Computed values

1. Mo3Ti [R-3m]: MACE-MPA-0 (machine-learned potential) volume 15.9 Å³ per atom
2. NbTaO5 [Pm], +1% uniaxial strain along [100]: rev-vdW-DF2 (remark: doubtful) hole mass (harmonic mean over directions) 2.032 m_e
3. InBSBr4 [F-43m]: DFT-PBE energy of formation -0.05 eV per atom
4. VMoS2Se2 [P-6m2]: SCAN largest spin moment on one atom 1.088 μB
5. TaSi4Ge5 [I-4m2]: SevenNet-0 (machine-learned potential) elastic constant C44 10.36 GPa
6. Ag [Im-3m]: DFT-PBE volume 18.0 Å³ per atom [experiment: Ag (Fm-3m): volume 16.87 Å³/atom (diffraction)]
7. CdZnS2 [P-4m2], +1% uniaxial strain along [110]: Stillinger-Weber (force field) volume 22.2 Å³ per atom
8. Ba2H3NO6 [P-62m]: DFT-PBEsol lattice constant a 6.891 Å, lattice constant c 3.758 Å, density 4.165 g/cm³, mean distance to the nearest neighbour 1.371 Å, shortest distance from Ba to its first shell of neighbours 2.759 Å, longest distance from Ba to its first shell of neighbours 3.043 Å [experiment: a = 6.907, c = 3.803 Å (single crystal, single-crystal X-ray diffraction)]
9. Zn2CdS3 [Imm2], +0.5% biaxial strain in the (100) plane: PET-OMat-S+D3(BJ) (machine-learned potential) volume 21.3 Å³ per atom
10. ordered In0.25Ga0.25Al0.5N [Pm]: PBE+D3 computed smallest direct gap 1.574 eV
11. InCu2ScO4 [P-3m1]: MACE-MPA-0 (machine-learned potential) shear modulus (Hill average) 36.15 GPa, Young's modulus (Hill average) 98.79 GPa, elastic constant C11 175.5 GPa, elastic constant C12 71.14 GPa, elastic constant C13 86.01 GPa, elastic constant C33 316.2 GPa
12. wurtzite MgTe: optB88-vdW volume 34.5 Å³ per atom [experiment: volume 33.00 Å³/atom (diffraction)]
13. GaN [P63/mmc]: GW (G0W0 from PBE) computed band gap 2.40 eV [experiment: GaN (hexagonal, P63mc): band gap 3.4 eV]
14. MoTe4Br, two-dimensional (2D) nanosheet, +1% uniaxial strain in its plane, at right angles to a shortest lattice vector: DFT-r2SCAN lowest optical phonon at the zone centre (negative if imaginary) 12.34 cm⁻¹
15. K4ZnP2 [R-3m]: HSE06@PBE computed band gap 1.55 eV
16. Zn2Si2C3 [R3m]: optB88-vdW density of states within about 0.2 eV of the Fermi level 0.189 states/eV per atom
17. ordered Sn0.375Si0.625 [Cmm2]: SCAN energy of formation 0.18 eV per atom
18. Cd2Zn2S3Se [P3m1]: DFT-PBEsol energy of formation -0.65 eV per atom
19. Pt2Si [Pnma], on the lattice of Ni2Si: DFT-PBEsol density of states within about 0.4 eV of the Fermi level 0.262 states/eV per atom
20. Ni2CoFe2 [I4mm]: EAM (force field) (remark: without LO-TO splitting) top optical phonon 290 cm⁻¹
21. Sr8K2Si3S5 [Fmm2], at 0.5 GPa: DFT-r2SCAN (remark: doubtful: the average over energy may be far from the value at the Fermi level itself, and can even change the other way) density of states within about 0.4 eV of the Fermi level 0.468 states/eV per atom
22. PtSSe, two-dimensional (2D) nanosheet, +1% biaxial strain in its plane: LDA+SOC computed band gap 1.27 eV
23. W4Ti [Fmmm], -0.8% biaxial strain in the (001) plane: DFT-PBEsol longest distance from W to its first shell of neighbours 2.741 Å, strain normal to the (001) plane 0.657 %
24. ordered CuIn0.25Ga0.75O2 [P-3m1]: optB88-vdW computed smallest direct gap 1.217 eV